DFT results

Q: What does r2SCAN give for Al2 Au1 Ba1 Pd1 [#129]?
A: The G is 22.7 GPa, the Young's modulus of elasticity is 61.2 GPa, the lateral contraction ratio ν is 0.35, the mass density is 7.45 g/cm³, the bulk modulus B is 65.8 GPa and the elastic anisotropy (universal index) is 0.98.

Task: estimate the r2SCAN+rVV10 result for As3 Bi1 Se2 Y6 [#12].
Answer: bare conduction-electron plasma energy E$_p$ 3.93 eV, smallest eigenvalue of the unscreened plasma frequency tensor 3.72 eV, lowest volume plasmon energy E$_p$ 16.32 eV, total solar absorptance of an opaque surface 63 %, daylight transmittance of a 10 nm film 55 % and hyperbolic spectral bandwidth Δ(ħω) 0.00 eV

Task: estimate the r2SCAN result for Au2 Cu1 Pt1 [#123].
Answer: optical dielectric constant (real part, 633 nm) -8.9 and imaginary part of the dielectric constant at a wavelength of 633 nm 18

Q: What does r2SCAN give for Ba2Ag3In4Al [P-4m2]?
A: The electric field gradient V$_{zz}$ at Ba is 3.46 ×10²¹ V/m², the Ba-site field-gradient asymmetry parameter is 0.43, the size of the Ba NMR quadrupolar coupling C$_Q$ is 19.7 MHz, the highest NQR transition frequency for Ba is 10.2 MHz, the electric field gradient V$_{zz}$ at Al is -1.10 ×10²¹ V/m² and the Al-site field-gradient asymmetry parameter is 0.00.

Q: What does r2SCAN give for NiCu8Au2 [C2/m]?
A: The G is 44.5 GPa, the Young's modulus of elasticity is 122 GPa, the lateral contraction ratio ν is 0.38, the mass density is 11.6 g/cm³, the bulk modulus B is 164 GPa and the elastic anisotropy (universal index) is 1.8.

Task: estimate the r2SCAN+rVV10 result for C$_7$H$_6$NNaO$_3$S$_2$ [#19].
Answer: valence band DOS mass 15 m_e, effective DOS N$_v$ (T = 300 K) 1.5e+21 cm⁻³ and E(VB) − E(VB−1) 0.00 eV

Q: What does r2SCAN+U give for Fe2 O3 [#33]?
A: The bulk modulus B is 185 GPa.
Experiment gives Fe2 O3 (epsilon, orthorhombic, Pna21) a bulk modulus of 173 GPa (nanostructure, synchrotron powder XRD in diamond anvil cell).

Task: estimate the r2SCAN result for Al3 Ge1 Ru4 [#47].
Answer: CIELAB lightness 60, a* -1, b* -16 and CIE 1976 a,b chroma 16